First-principles data

Within r²SCAN, BaSiTeO6 (P312) is found to have a formation energy from the elements of -2.29 eV atom⁻¹. Fe3Co5 (Cmmm) was studied in r²SCAN, where its formation energy from the elements equals -0.15 eV atom⁻¹. Within r²SCAN+U, K2Cu3Ge5O14 (P-1) is found to have a formation energy from the elements of -1.69 eV atom⁻¹. ThNi2B2 (C2/c) (NM calculation) was studied in r²SCAN, where its formation energy from the elements equals -0.52 eV atom⁻¹. Heusler Ni2MnIn was studied in r²SCAN, where its formation energy from the elements equals -0.21 eV atom⁻¹. Experiment gives it a formation enthalpy of -98 kJ/mol (give or take 0.021, by direct reaction calorimetry). Within r²SCAN, MgAgAs-type ScAuSn is found to have a formation energy from the elements of -0.85 eV atom⁻¹. Within r²SCAN, stannite Cu2CdGeSe4 (I-42m) is found to have a formation energy from the elements of -0.41 eV atom⁻¹. Within r²SCAN, CsLiMgS2 (I-4m2) is found to have a formation energy from the elements of -1.60 eV atom⁻¹. Within r²SCAN, KSbO3-type Bi3Ir3O11 is found to have a formation energy from the elements of -1.10 eV atom⁻¹. Ca2InSbN4 (Pmn21) was studied in r²SCAN, where its formation energy from the elements equals -0.49 eV atom⁻¹. Within r²SCAN+U, CaNiSi2O6 clinopyroxene is found to have a formation energy from the elements of -2.88 eV atom⁻¹. Within r²SCAN, Ti3Ir3Al2 (P4/mmm) is found to have a formation energy from the elements of -0.86 eV atom⁻¹.